Simulation summary

PBE gives Fe substituting for Ir in fcc Ir (space group Fm-3m) (1 in 27) a substitution energy of -0.3 eV.

HSE06 gives the (010) surface of In3PAsSb (space group Cm) (6.5 Å film) an IP of 5.3 eV.

PBEsol predicts that fcc Ni(001) (d_slab = 3.5 Å) has an average DOS within approximately ±0.2 eV of the Fermi level of 1.805 states/eV per atom, a spin polarization ratio near the Fermi energy of -79.18 % and a maximum site-projected spin moment of 0.765 μ_B.

LDA gives 2H graphite (C) a lowest q = 0 optical phonon frequency ν_opt (minus sign if imaginary) of 45.08 cm^-1.

Measurements on the (110) surface of GaP (F-43m) find a surface energy of 1.9 J/m² (zinc-blende, (110) face). PBEsol gives zincblende GaP(110) (space group F-43m, no. 216) (d_slab = 15.4 Å) a surface energy of 0.9 J m⁻².

HSE06 gives HgCdSTe(11-20) (space group P3m1, no. 156) (d_slab = 6.6 Å) an IP of 6.1 eV.

In the lab, bulk CuInSe2 (chalcopyrite, I-42d) shows a band gap of 1.01 eV (quoted experimental gap-composition relation). HSE06 predicts that the (110) surface of chalcopyrite CuInSe2 (space group I-42d) (8.2 Å film) has a computed lowest direct bandgap of 1.583 eV.

LDA predicts that Cu2Pd5 (space group C2/m, no. 12) has a cell volume per atom of 13 A^3/atom.